DFT results

Task: estimate the GGA-PBEsol result for magnesium indium telluride (MgIn2Te4) (I-4, No. 82).
Answer: volume 34.5 Å3/atom

Task: estimate the SCAN result for anatase hafnia.
Answer: volume 13.7 Å3/atom
Measurements on HfO2 (P21/c) find a volume of 11.53 Å³/atom (diffraction).

Task: estimate the r2SCAN meta-GGA result for the molybdenum iridium silicide MoIrSi (F-43m, No. 216).
Answer: volume 16.5 Å3/atom

Task: estimate the PW91 result for 2H-Si0.5Ge0.5 (uniaxial [1-100] strain of -2%).
Answer: volume 21.8 Å3/atom

Task: estimate the GGA-PBEsol result for ordered Ge0.25Si0.75 (R3m, No. 160).
Answer: volume 20.6 Å3/atom

Task: estimate the r2SCAN meta-GGA result for aluminum antimonide (AlSb) (Pmmn, No. 59) ((100) biaxial strain, ε = +1.6%) (remark: doubtful).
Answer: volume 23.9 Å3/atom
Experiment gives unstrained AlSb (F-43m) a volume of 28.86 Å³/atom (diffraction).

Task: estimate the PET-OMAD-S (machine-learned potential) result for tungsten(VI) oxide (WO3) (P21/c, No. 14).
Answer: volume 13.7 Å3/atom
In experiments on WO3 (P4/nmm), the volume is 13.83 Å³/atom (diffraction).

Task: estimate the SevenNet-l3i5 (machine-learned potential) result for the zinc manganese selenide ZnMn2Se4 (Fd-3m, No. 227) (uniaxial [001] strain of +0.5%).
Answer: volume 21.9 Å3/atom

Q: What does r2SCAN meta-GGA give for the hafnium zirconium nitride HfZrN (Pm, No. 6)?
A: The volume is 15.7 Å3/atom.

Q: What does GGA-PBEsol give for the scandium copper gallium oxide ScCu2GaO4 (P312, No. 149) ((0001) biaxial strain, ε = -1.5%)?
A: The volume is 11.5 Å3/atom.

Q: What does r2SCAN meta-GGA give for niobium(V) oxide (Nb2O5) (I4/mmm, No. 139)?
A: The volume is 18.8 Å3/atom.
In the lab, Nb2O5 (C2/c) shows a volume of 11.91 Å³/atom (diffraction).

Task: estimate the PBE+D3(BJ) result for indium monoselenide (InSe) (P63/mmc, No. 194).
Answer: volume 25.1 Å3/atom

Task: estimate the AM05+U result for sulvanite copper niobium sulfide (P-43m, No. 215).
Answer: volume 20.6 Å3/atom
Measurements on it find a volume of 20.80 Å³/atom (294 K, diffraction).

Q: What does GGA-PBE give for Cd4S3Se (Cm) (-3% biaxial strain in the (001) plane)?
A: The volume is 26.3 Å3/atom.

Q: What does SevenNet-0 (machine-learned potential) give for SbFeSe3 (R3, No. 146) (uniaxial [11-20] strain of +1.6%)?
A: The volume is 21.4 Å3/atom.

Q: What does PET-OMat-S (machine-learned potential) give for hexagonal Ni2In (P63/mmc, No. 194) (at a pressure of 2 GPa)?
A: The volume is 13.8 Å3/atom.
In experiments on Ni2In (P63/mmc) at ambient pressure, the volume is 13.56 Å³/atom (diffraction).

Q: What does GGA-PBE give for the zirconium niobium nitride Zr2Nb3N5 (R-3m, No. 166) (at a pressure of 4.5 GPa)?
A: The volume is 11.1 Å3/atom.

Q: What does GGA-PBEsol give for the Ba-Al-Sn compound Ba3Al2Sn2 (Immm, No. 71)?
A: The volume is 34.6 Å3/atom.
Experiment gives it a volume of 35.41 Å³/atom (diffraction).

Q: What does DFT-LDA give for GeSiCSn (R3m, No. 160) (uniaxial [0001] strain of +2%)?
A: The volume is 18.0 Å3/atom.

Q: What does PBE+U give for Fe3CoP4O16 (Pm, No. 6)?
A: The volume is 11.9 Å3/atom.

Task: estimate the PBEsol+D3 result for chalcopyrite silver gallium telluride.
Answer: volume 29.3 Å3/atom
As measured, AgGaTe2 (I-42d) has a volume of 29.51 Å³/atom (diffraction).

Q: What does GGA-PBEsol give for rock-salt indium nitride (Fm-3m, No. 225)?
A: The volume is 12.6 Å3/atom.
As measured, InN (P63mc) has a volume of 15.39 Å³/atom (diffraction).

Q: What does PET-OMAD-S (machine-learned potential) give for the tungsten molybdenum nitride W5MoN6 (P-6m2, No. 187) (at a pressure of 5 GPa)?
A: The volume is 9.9 Å3/atom.

Task: estimate the revPBE+D3(BJ) result for bismuth tellurochloride (BiTeCl) (P63mc, No. 186).
Answer: volume 31.6 Å3/atom

Q: What does PW91 give for rubidium germanium bromide (RbGeBr3) (Pm-3m, No. 221) (at a pressure of 2 GPa)?
A: The volume is 31.8 Å3/atom.
In experiments on RbGeBr3 (Pna21) at ambient pressure, the volume is 34.80 Å³/atom (diffraction).

Task: estimate the PBE+D3(BJ) result for BiSbS3 (R3m, No. 160).
Answer: volume 24.5 Å3/atom

Q: What does r2SCAN meta-GGA give for PtZnSn2 (P-3m1)?
A: The volume is 21.0 Å3/atom.

Q: What does PET-OMat-S (machine-learned potential) give for InGaPSb (P3m1, No. 156)?
A: The volume is 28.2 Å3/atom.

Task: estimate the GGA-PBEsol result for the calcium lead zirconium oxide CaPb2Zr3O9 (Amm2, No. 38).
Answer: volume 14.3 Å3/atom

Q: What does LAK give for the lead strontium ruthenium oxide PbSrRu2O6 (Fm-3m, No. 225)?
A: The volume is 12.9 Å3/atom.

Q: What does PET-MAD-S 1.6 (machine-learned potential) give for wurtzite lithium chloride (at a pressure of 3 GPa)?
A: The volume is 18.6 Å3/atom.
Experimentally, LiCl (Fm-3m) at ambient pressure has a volume of 17.00 Å³/atom (diffraction).

Q: What does DFT-LDA give for MoSbBr (P-6m2, No. 187) (at a pressure of 1 GPa)?
A: The volume is 21.0 Å3/atom.